Q: What does r2SCAN give for the gallium aluminum indium nitride Ga4AlInN6 (Cmmm, no. 65) (+0.8% [001] uniaxial strain) (remark: without LO-TO splitting)?
A: The highest Γ-point phonon frequency is 700 1/cm.

Task: estimate the PET-OMAD-S (machine-learned potential) result for ordered Ge1.5Si0.5C (Imm2, no. 44) (remark: without LO-TO splitting).
Answer: highest Γ-point phonon frequency 772 1/cm

Q: What does HSE06+D3(BJ) give for C4H6Cl10Si4 (P-1, no. 2) (under an applied pressure of 2 GPa) (remark: without LO-TO splitting)?
A: The highest Γ-point phonon frequency is 3123 1/cm.

Q: What does PBEsol give for Cd2HgZn2Te5 (I-4m2) (remark: without LO-TO splitting)?
A: The highest Γ-point phonon frequency is 182 1/cm.

Q: What does HSE06+D3(BJ) give for C46H26Br6N8O12 (P-1, no. 2) (under an applied pressure of 1.5 GPa) (remark: without LO-TO splitting)?
A: The highest Γ-point phonon frequency is 3424 1/cm.

Task: estimate the r²SCAN+D3(BJ) result for C2H8N4O3 (P21/c) (at 0.5 GPa) (remark: without LO-TO splitting).
Answer: highest Γ-point phonon frequency 3525 1/cm

Task: estimate the SevenNet-l3i5+D3(BJ) (machine-learned potential) result for ordered TlAlSe1.5Te0.5 (Pm, no. 6) (remark: without LO-TO splitting).
Answer: highest Γ-point phonon frequency 393 1/cm

Task: estimate the PBEsol result for Mg3CdF8 (Cmmm) (+3% biaxial strain in the (100) plane, other dimensions held) (remark: without LO-TO splitting).
Answer: highest Γ-point phonon frequency 462 1/cm

Q: What does r²SCAN+D3(BJ) give for C28H22O2S4 (P21/c, no. 14) (under an applied pressure of 2 GPa) (remark: without LO-TO splitting)?
A: The highest Γ-point phonon frequency is 3256 1/cm.

Q: What does SevenNet-l3i5 (machine-learned potential) give for YAlO2S (P4mm, no. 99) (remark: without LO-TO splitting)?
A: The highest Γ-point phonon frequency is 605 1/cm.

Task: estimate the r²SCAN+D3(BJ) result for C4H16Cl4FeN2 (P21/c, no. 14) (under an applied pressure of 0.5 GPa) (remark: without LO-TO splitting).
Answer: highest Γ-point phonon frequency 3376 1/cm

Q: What does PBEsol give for intermetallic SrLi2Pd (Cmcm, no. 63) (remark: without LO-TO splitting)?
A: The highest Γ-point phonon frequency is 357 1/cm.

Task: estimate the MACE-MPA-0 (machine-learned potential) result for K2ZnCoH6 (P-3m1) (remark: without LO-TO splitting).
Answer: highest Γ-point phonon frequency 1496 1/cm

Q: What does PBEsol give for ordered Sn0.5Ge0.5 (P63mc, no. 186) (remark: without LO-TO splitting)?
A: The highest Γ-point phonon frequency is 234 1/cm.

Q: What does SevenNet-l3i5+D3(BJ) (machine-learned potential) give for NbNO2F6 (C2/m, no. 12) (remark: doubtful: it relaxed to a cell whose proportions differ from the given one's by over 8%; without LO-TO splitting)?
A: The highest Γ-point phonon frequency is 2454 1/cm.

Q: What does PET-OMat-S (machine-learned potential) give for WGeO4 (P4/mmm) (remark: without LO-TO splitting)?
A: The highest Γ-point phonon frequency is 583 1/cm.

Task: estimate the SevenNet-0 (machine-learned potential) result for intermetallic Co3Ag2Cu (C2/m, no. 12) (remark: doubtful: it relaxed to a cell whose proportions differ from the given one's by over 8%; without LO-TO splitting).
Answer: highest Γ-point phonon frequency 265 1/cm

Task: estimate the MACE-MPA-0 (machine-learned potential) result for the gold indium tin telluride AuInSnTe4 (I-4, no. 82) (remark: without LO-TO splitting).
Answer: highest Γ-point phonon frequency 166 1/cm

Q: What does PET-MAD-S 1.6+D3(BJ) (machine-learned potential) give for C14H14N4O6 (P-1, no. 2) (+1.5% [100] uniaxial strain) (remark: without LO-TO splitting)?
A: The highest Γ-point phonon frequency is 3461 1/cm.

Q: What does PBEsol give for intermetallic PdCo2Pt5Ni2 (P2/m, no. 10) (remark: without LO-TO splitting)?
A: The highest Γ-point phonon frequency is 256 1/cm.

Q: What does PBEsol give for FrCsNaSb (P-3m1) (remark: without LO-TO splitting)?
A: The highest Γ-point phonon frequency is 133 1/cm.

Task: estimate the PET-MAD-S 1.6 (machine-learned potential) result for Sr3Mg3SeTeS4 (C2) (remark: without LO-TO splitting).
Answer: highest Γ-point phonon frequency 331 1/cm

Experimentally, CO2 (alpha-CO2 (cubic), Pa-3) has a highest zone-centre phonon of 2344 cm⁻¹ (film, 65 K, infrared transmission spectroscopy).
Q: What does rVV10 give for CO2 (P42/mnm) (remark: without LO-TO splitting)?
A: The highest Γ-point phonon frequency is 2304 1/cm.

Task: estimate the MACE-MPA-0 (machine-learned potential) result for YInCu2O2Se2 (P4mm, no. 99) (remark: without LO-TO splitting).
Answer: highest Γ-point phonon frequency 472 1/cm

Q: What does PBEsol give for intermetallic Pt3Co2 (Cmmm, no. 65) (remark: without LO-TO splitting)?
A: The highest Γ-point phonon frequency is 298 1/cm.

Task: estimate the PET-OMat-S (machine-learned potential) result for SrBiFeZrO6 (R3, no. 146) (remark: not the ground state; without LO-TO splitting).
Answer: highest Γ-point phonon frequency 717 1/cm

Q: What does PBEsol give for the copper cadmium tin sulfide Cu4CdSnS6 (P2/m, no. 10) (remark: without LO-TO splitting)?
A: The highest Γ-point phonon frequency is 287 1/cm.

Q: What does SevenNet-l3i5 (machine-learned potential) give for AuIn3P2Te2 (P-4m2, no. 115) (remark: without LO-TO splitting)?
A: The highest Γ-point phonon frequency is 309 1/cm.

Task: estimate the PET-MAD-S 1.6 (machine-learned potential) result for intermetallic Be2Hf (P6/mmm, no. 191) (+2.25% [11-20] uniaxial strain) (remark: without LO-TO splitting).
Answer: highest Γ-point phonon frequency 588 1/cm

Task: estimate the MACE-MPA-0 (machine-learned potential) result for intermetallic YZr2Co3 (P4/mmm, no. 123) (remark: without LO-TO splitting).
Answer: highest Γ-point phonon frequency 189 1/cm

Task: estimate the PET-MAD-S 1.6 (machine-learned potential) result for Sn4AlC2Se (P-6m2, no. 187) (remark: without LO-TO splitting).
Answer: highest Γ-point phonon frequency 269 1/cm

Q: What does MACE-MPA-0 (machine-learned potential) give for intermetallic Fe2Pd5 (Immm, no. 71) (remark: without LO-TO splitting)?
A: The highest Γ-point phonon frequency is 196 1/cm.